Simulation summary

crystal, space group, lab value, functional, remark, result
Sm4Fe3TiO12, No. 2, -, DFT-HSE06, 4f levels left out, calculated band gap 1.72 eV
VRuP, No. 62, -, DFT-r2SCAN, -, maximum local magnetic moment 1.60 Bohr magnetons; saturation magnetization 0.00 T; magnitude of the spin polarisation of the Fermi-level density of states 0.0 %; energy of the lowest non-ferromagnetic order relative to the ferromagnetic state -80 meV per magnetic atom
ThFe2Ge2, I4/mmm, -, DFT-r2SCAN, -, mass per unit volume 9.12 g cm⁻³; energy of cohesion 5.03 eV atom⁻¹; electronic density of states at the Fermi level N(EF) 0.39 per eV per atom
GdBO3, P21/c, -, DFT-r2SCAN, -, E_form -3.28 eV atom⁻¹
Li6PdBr8, No. 47, -, DFT-r2SCAN, -, E_form -1.44 eV atom⁻¹
RbKSrWO5, Ama2, -, DFT-r2SCAN, -, mass per unit volume 4.83 g cm⁻³; formation energy with respect to competing phases 65 meV per atom; energy of cohesion 5.28 eV atom⁻¹
spinel MgTi2S4, No. 227, -, DFT-r2SCAN, the magnetic order is undecided, maximum local magnetic moment 0.80 Bohr magnetons; saturation magnetization 0.17 T; magnitude of the spin polarisation of the Fermi-level density of states 100 %; energy of the lowest non-ferromagnetic order relative to the ferromagnetic state 2 meV per magnetic atom
BaFeCoAs2, No. 119, -, DFT-r2SCAN, -, E_form -0.64 eV atom⁻¹
CdTc2O4, No. 227, -, DFT-r2SCAN, -, atomic volume 12.5 Å³/atom
Tl3PS4 (thallium tetrathiophosphate), No. 217, -, r2SCAN+rVV10, -, E_form -0.46 eV atom⁻¹
Sr2GaNbO6, No. 87, "band gap 3.8 eV (powder, diffuse reflectance)", G₀W₀@r2SCAN, -, "smallest direct quasiparticle gap from G0W0 on top of r2SCAN 5.42 eV; energy difference between the lowest direct and fundamental quasiparticle gaps (G₀W₀, r²SCAN starting point) 0.00 eV"
CsMn2F6, No. 227, -, DFT-r2SCAN, -, mass per unit volume 4.02 g cm⁻³; formation energy with respect to competing phases -25 meV per atom; energy of cohesion 4.37 eV atom⁻¹; electronic density of states at the Fermi level N(EF) 0.19 per eV per atom
NaOCN (sodium cyanate), No. 46, -, DFT-PBE, -, mass per unit volume 1.86 g cm⁻³; formation energy with respect to competing phases 60 meV per atom; energy of cohesion 5.24 eV atom⁻¹
La2GaGe2, No. 71, -, DFT-r2SCAN, -, atomic volume 24.9 Å³/atom
NaBrF6, No. 148, -, DFT-r2SCAN, -, atomic volume 14.5 Å³/atom
LiCr2F6, No. 150, -, r2SCAN+U, -, E_form -2.96 eV atom⁻¹
Ba3VO3(BO3), No. 2, -, r2SCAN+U, -, mass per unit volume 5.20 g cm⁻³; formation energy with respect to competing phases 33 meV per atom
Tl2SnAs2S6, P-3, "band gap 1.68 eV (powder, diffuse reflectance)", rev-vdW-DF2, -, calculated band gap 0.89 eV
MnReI2Cl4, C2, -, DFT-r2SCAN, -, r²SCAN-calculated μ_0M_s 0.00 T
RbBaBr3, No. 62, -, DFT-r2SCAN, -, atomic volume 38.8 Å³/atom
Rb3Au3Sn2, No. 166, -, DFT-r2SCAN, -, magnetization M 0.00 μB/atom
CoZrN, No. 129, -, DFT-r2SCAN, -, E_form -1.23 eV atom⁻¹
Cs3TlICl5, No. 216, -, DFT-r2SCAN, -, mass per unit volume 3.71 g cm⁻³; energy of cohesion 2.83 eV atom⁻¹
Rb2PdSe6, No. 84, -, DFT-HSE06, -, calculated band gap 1.49 eV